Computed values

* beta-Ga2Se3 (Cc): HSE06+D3 magnetic moment per atom 0.0 μ_B/atom
* aluminum alloyed with 0.09% yttrium and having 120 nm grains with Σ5(310) boundaries: DFT-PBE energy of the segregated relative to the unsegregated state -1.41 eV
* BiLuO4 (Cmmm): DFT-HSE06 calculated minimum direct band gap 1.60 eV
* H3CO-Si(O)(O)-Si-NH2 dimer structure at ε = +0.5%: DFT-PBE destabilisation due to strain and steric congestion 0.70 eV per dimer
* P-doped MoS2 (10^17 cm⁻³) grown at 700 °C with an anion share of 0: VASP (PBEsol with hybrid band edges) log10 of the hole concentration in cm⁻³ 15.84, μ − μ_sat 0.604 eV
* (001) surface of Si after adding 1 O, 1 Si and 1 H (structure ID 57356f): our DFT code (PBEsol) energy difference ΔE with respect to the starting configuration -0.31 eV
* TlBF6 (Pnma): r²SCAN+rVV10 magnetic moment per atom 0.0 μ_B/atom
* PbPt2Cs (0001) surface (P63/mmc): r²SCAN+rVV10 work function 1.6 eV
* Ga5Yb (I4/mmm): r²SCAN+rVV10 magnetic moment per atom 0.0 μ_B/atom
* B1 LaN: DFT-r2SCAN heat of formation -1.5 eV/atom [lab value: formation enthalpy -71.5 kcal/mol, or -1.55 eV/atom (298 K)]
* GaSb, doped with 10^20.7 cm⁻³ Be, grown at 700 °C with anion share 1: HSE (33% exact exchange) defect energies in mass action log10 of the hole concentration in cm⁻³ 20.45, log10 of the solubility limit in cm⁻³ 20.14, μ − μ_sat 0.260 eV
* delta-MoN (P63mc): r²SCAN+rVV10 mean atomic volume 10 Å^3/atom [lab value: volume 10.01 Å³/atom (diffraction)]